Computed values

W4Ti (I4/m, #87) by EAM (force field) → lowest optical phonon at the zone centre (negative if imaginary) 127.4 cm⁻¹
MgLaGeI (R-3m, #166) by HSE06+D3(BJ) → calculated band gap 1.29 eV
SrB2O4 (Cccm, #66), at the lattice parameters of CaB2O4 by HSE06+BSE → binding energy of the lowest direct exciton 0.837 eV, energy of the lowest bright exciton 6.815 eV, onset of strong absorption (10 per μm) 6.727 eV, reflectance at 589 nm 7.611 %, refractive index at 589 nm 1.762 [measured: unstrained SrB2O4 (Pbcn): refractive index 1.66 (powder, at 589 nm, greatest principal value, grain immersion)]
SeO2 (Pmc21, #26), biaxial ε∥ = +0.75%, (100) plane by r2SCAN+D3(BJ) → volume 14.2 Å³ per atom [measured: unstrained SeO2 (P42/mbc): volume 14.75 Å³/atom (286 K, diffraction)]